Simulation summary

At the PBEsol+D3(BJ) level, wurtzite HgTe (in the CdTe lattice) shows a Voigt–Reuss–Hill shear modulus of 12.71 GPa, a VRH-averaged elastic modulus E of 35.46 GPa, a C11 of 74.10 GPa, a C33 of 85.38 GPa, a C44 of 10.92 GPa and a polycrystalline shear wave velocity of 1.245 km/s. When unstrained HgTe (F-43m) is measured, the shear modulus is 14.6 GPa (290 K, Hill average from single-crystal stiffnesses) and the Young's modulus is 39.4 GPa (290 K, Hill average from single-crystal stiffnesses).
At the DFT (PBEsol) level, CuPt-type InGaAs₂ shows an atomic volume of 25.5 A^3/atom.
At the DFT (PBE) level, CsCl-type IrAl (at a pressure of 8 GPa) shows a direction-averaged Drude plasma frequency of 4.390 eV and an orientation-averaged ρλ product of 23.05 10⁻¹⁶ Ω m².
At the DFT (PBEsol) level, α-quartz GeO₂ shows a theoretical band-gap energy of 3.06 eV. In experiments on it, the band gap is 6.6 eV (hexagonal, quartz type).
At the r²SCAN+D3(BJ) level, WReSe₂Te₂ in P3m1, #156 shows an enthalpy of formation of -0.13 eV/atom.
According to PBE+D3(BJ), high quartz (SiO₂) (remark: doubtful) has a hole conductivity effective mass (directional harmonic mean) of 2.616 m_e.
At the GFN1-xTB (tight binding) level, CuCl₂ in P4/mmm, #123 shows an atomic volume of 23.5 A^3/atom. As measured, CuCl2 (C2/m) has a volume of 21.92 Å³/atom (diffraction).
At the DFT (PBEsol) level, Cs₂TlBiBr₆ in Fm3̄m, #225 (biaxially strained by -0.75% in the (001) plane) shows a theoretical band-gap energy of 1.58 eV.
According to LDA (VWN), HgAsSe₂ in R3̄m, #166 has a theoretical band-gap energy of 0.00 eV.
At the rev-vdW-DF2 level, Ge₂SbGaTe₅ in P3m1, #156 (biaxially strained by +0.8% in the (0001) plane) shows an a-axis lattice constant of 4.228 angstrom, a cell parameter along the c axis of 16.61 angstrom, a volumetric mass density of 6.292 g/cm^3, a nearest-neighbor distance averaged over all atoms of 2.936 angstrom, a shortest bond length from Sb to its first coordination sphere of 3.009 angstrom and a longest Sb–neighbour distance in the first coordination sphere of 3.194 angstrom.
According to r2SCAN meta-GGA, Ca₂ZrSnO₆ in I4/m, #87 (remark: doubtful) has a hole conductivity effective mass (directional harmonic mean) of 1.523 m_e.
At the PBE+D3(BJ) level, TiPd₄AlI₂ in Imm2, #44 (biaxially strained by -1.2% in the (001) plane) shows a theoretical band-gap energy of 0.00 eV.
According to DFT (PBEsol), PtH₄ in I4₁md, #109 (biaxially strained by -1% in the (001) plane) has a (001) out-of-plane strain of 1.640 %.
According to DFT (PBEsol), BaSrHfSnO6 in P4/nmm has a Voigt–Reuss–Hill shear modulus of 101.6 GPa, a VRH-averaged elastic modulus E of 252.7 GPa and an E − E(F4̄3m ordering) of 13.01 meV atom⁻¹.
At the PET-MAD-S 1.6 (machine-learned potential) level, In₃NP₂ in P3m1, #156 shows an atomic volume of 22.1 A^3/atom.
At the r2SCAN meta-GGA level, In3GaP4 in Cmmm (remark: without LO-TO splitting) shows a top zone-centre optical mode of 290 cm^-1.
According to WC, Fe₆ZnGe in P2/m, #10 has an average DOS within approximately ±0.2 eV of the Fermi level of 0.683 states/eV per atom, a spin polarization near EF of -7.13 % and a maximum spin magnetic moment on a single atom of 2.488 μB.
At the DFT-LDA level, ZrVSi₂ in Pmn2₁, #31 shows an enthalpy of formation of -0.69 eV/atom.
At the LAK level, InAlN₂ in Cm, #8 (under uniaxial strain of +1.2% in the [010] direction) shows a CBM effective mass of 0.22 m_e.
At the RPBE level, Mn₂Fe₂PtNi₅ in P4mm, #99 shows an average DOS within approximately ±0.2 eV of the Fermi level of 0.981 states/eV per atom, a spin polarization near EF of -47.53 % and a maximum spin magnetic moment on a single atom of 3.468 μB.
According to DFT (PBE), Sn₂Ge₃Si₃ in Cm, #8 (under uniaxial strain of +1% in the [100] direction) has a longest Ge–neighbour distance in the first coordination sphere of 2.680 angstrom and a mean lateral strain ε_lat of -0.181 %.
According to GW (G0W0@PBE), rocksalt NaBr in Fm3̄m, #225 has a theoretical band-gap energy of 6.55 eV. Measurements on it find a band gap of 7.1 eV.
According to BLYP, TaNb3C2N2 in Pmm2 (+1.5% biaxial strain in the (001) plane) has a theoretical band-gap energy of 0.00 eV.
At the PW91 level, vacancy-ordered double perovskite K₂PtBr₆ in Fm3̄m, #225 (ε_biax = +3% in the (001) plane, all other strains zero) shows a theoretical band-gap energy of 0.98 eV.